DFT results

Measurements on unstrained AuCu (P4/mmm) find a volume of 14.39 Å³/atom (diffraction). With GGA-PBEsol, we obtain for L10 AuCu (P4/mmm) (-2% uniaxial strain along [100]) a volume of 14 Å³/atom.

With vdW-DF3-opt1, we obtain for Kr (P63/mmc) a volume of 42 Å³/atom.

In experiments on ZnSnAs2 (I-42d), the volume is 25.04 Å³/atom (diffraction). With rev-vdW-DF2, we obtain for chalcopyrite ZnSnAs2 (I-42d) a volume of 26 Å³/atom.

With PET-MAD-S 1.6+D3(BJ) (machine-learned potential), we obtain for AlInSb2 (P-4m2) a volume of 32 Å³/atom.

Calculations on NbRu3 (I4/mmm) with GGA-PBEsol yield a volume of 14 Å³/atom.

With r²SCAN, we obtain for Ga5AlP4As2 (P3m1) a volume of 21 Å³/atom.

Calculations on LuHOSe (P21/m) with r²SCAN yield a volume of 16 Å³/atom.

Experiment gives Zr2Co (I4/mcm) a volume of 18.62 Å³/atom (diffraction). With r²SCAN, we obtain for Zr2Co (I4/mcm) a volume of 18 Å³/atom.

Calculations on AgAlSnS4 (I-4) ((001) in-plane biaxial strain of +0.8%) with PET-OMat-S (machine-learned potential) yield a volume of 25 Å³/atom.

With SevenNet-l3i5 (machine-learned potential), we obtain for Li2RuIn (F-43m) a volume of 16 Å³/atom.

Calculations on WPtCd (P4/nmm) with MACE-MPA-0 (machine-learned potential) yield a volume of 17 Å³/atom.

In the lab, GeS2 (I-42d) shows a volume of 22.88 Å³/atom (diffraction). With HSE06+D3(BJ), we obtain for GeS2 (P21/c) a volume of 23 Å³/atom.

With GGA-PBEsol, we obtain for Mg3N2 (R-3c) (under uniaxial strain of +1% in the [0001] direction) a volume of 12 Å³/atom.

With SOGGA, we obtain for Cu2Al2Te3Se (C2) a volume of 25 Å³/atom.

Calculations on Mg4ZnSe5 (R-3m) with GGA-PBEsol yield a volume of 20 Å³/atom.

Calculations on YbHgSn (P63mc) ((0001) in-plane biaxial strain of +1%) with r2SCAN+SOC yield a volume of 26 Å³/atom.

With SevenNet-l3i5+D3(BJ) (machine-learned potential), we obtain for Cs4ZnP2 (R-3m) ((0001) in-plane biaxial strain of +0.8%) a volume of 44 Å³/atom.

Calculations on HfZr2TiO8 (I-42m) ((001) in-plane biaxial strain of +2%) with GGA-PBEsol yield a volume of 11 Å³/atom.

Experimentally, CaZn2P2 (P-3m1) has a volume of 19.31 Å³/atom (diffraction). With GGA-PBEsol, we obtain for CaZn2P2 (P-3m1) a volume of 19 Å³/atom.

Calculations on Ti3Ni2Ga (P4/mmm) with MS-B86bl yield a volume of 14 Å³/atom.

With PET-OMat-S+D3(BJ) (machine-learned potential), we obtain for Zn3InAlS6 (R3m) a volume of 20 Å³/atom.

With optB88-vdW, we obtain for monoclinic Cu2GeS3 a volume of 19 Å³/atom.

With vdW-DF2, we obtain for Sb4Se4TeS (P2/m) a volume of 31 Å³/atom.

Calculations on Ti2In (P63/mmc) with rMS-RPBEl yield a volume of 19 Å³/atom.